First-principles data

Measurements on unstrained NaZnSb (P4/nmm) find a volume of 24.61 Å³/atom (diffraction). When sodium zinc antimonide (NaZnSb) (space group P4/nmm) (-1% biaxial strain in the (001) plane) is calculated with DFT-PBEsol, the volume is 24 Å³ per atom.
When WMoIrPt (space group Pmm2) is calculated with DFT-PBEsol, the volume is 15 Å³ per atom.